Simulation summary

Formula & Symmetry & System & experiment & Theory & Remark & Bulk modulus B [GPa] \\
\hline
rhombohedral Co$_5$Al$_2$ & #166 & - & - & SevenNet-0 (machine-learned potential) & - & 218 \\
monoclinic K$_4$ThS$_4$ & #12 & - & - & r2SCAN meta-GGA & - & 22 \\
tetragonal ZrIr$_2$Pt & #123 & - & - & PET-OMAD-S (machine-learned potential) & - & 260 \\
hexagonal In$_2$SnC & #194 & - & - & HSE06 hybrid DFT & - & 77 \\
tetragonal ordered CaMg$_{0.5}$Zn$_{1.5}$Ag$_2$ & #115 & - & - & GGA-PBEsol & - & 63 \\
Nb4B2PtSe & P-6m2 & - & - & MACE-MPA-0 (machine-learned potential) & - & 138 \\
cubic ReO$_3$ & #221 & - & bulk modulus = 211 GPa (from measured elastic constants) & GGA-PBEsol & - & 259 \\
orthorhombic MnAuNiAl & #47 & - & - & DFT-LDA & not the ground state & 186 \\
ZrTi2S & Cmcm & - & - & PET-OMat-S (machine-learned potential) & - & 134 \\
trigonal ordered Cs$_{0.5}$K$_{0.5}$SnAs & #156 & - & - & GGA-PBEsol & - & 27 \\
In2SnI4 & C2/m & - & - & PET-OMat-S (machine-learned potential) & - & 9 \\
orthorhombic Al$_2$NbW$_5$ & #65 & - & - & PET-MAD-S 1.6 (machine-learned potential) & - & 217 \\
HfNb3N2 & P4mm & - & - & GGA-PBEsol & - & 220 \\
CdSb2 & I4122 & - & - & PET-MAD-S 1.6 (machine-learned potential) & - & 32 \\
cubic Hg$_3$SnS$_4$ & #221 & same cell size and shape as Pb$_3$SnS$_4$ & - & GGA-PBEsol & - & 26 \\
orthorhombic TaRhCu$_2$ & #59 & - & - & SevenNet-l3i5 (machine-learned potential) & - & 186 \\